Calculated properties

monoclinic GaAlO3 by HSE06 → computed band gap 5.14 eV; vs measured: GaAlO3 (alloy, R-3c): band gap 6.45 eV (film, XPS energy-loss onset)
ZnIn15O24 (space group R-3, No. 148) by HSE06 → computed least direct gap 0.64 eV
RbSmS2 (space group R-3m, No. 166) by the study of doping limits (r2SCAN, against HSE06's band edges) → p-type doping limit above the valence-band top 0.19 eV, n-type doping limit below the conduction-band bottom -0.73 eV
Mg3Pd20Si6 (space group F-43m, No. 216) by r2SCAN → shear modulus 44 GPa, Young's modulus 121 GPa
Dy5Os2O12 (space group C2/m, No. 12) by HSE06 (remark: 4f levels left out) → computed band gap 1.40 eV
K4MgS3 (space group C2221, No. 20) by r2SCAN+rVV10 → magnetic moment 0.00 μB per atom
Al2SiO5 (space group C2/c) by r2SCAN+rVV10 → volume 8.4 Å³ per atom; vs measured: Al2SiO5 (P-1): volume 9.14 Å³/atom (diffraction)
MgAl2SiN4 (space group Pc, No. 7) by HSE06 → formation energy -1.35 eV per atom
Gd4Cu2O (112) surface (space group I4/mmm, No. 139) by r2SCAN → surface energy 1.01 J/m²
Mg26ZnS27 (space group F-43m, No. 216) by r2SCAN → shear modulus 22 GPa, Young's modulus 58 GPa
Gd3Al4Si2O4N7 (space group P4bm, No. 100) by r2SCAN+rVV10 (remark: the magnetic order is undecided) → largest atomic moment 6.92 μB, magnetisation 0.00 T, lead of parallel spins over the best other order -1 meV per magnetic atom
Ca2CuSbTe (space group P63/mmc, No. 194), neutral Cu vacancy (VCu) by r2SCAN+rVV10 → change of the net moment by a vacancy 0.00 μB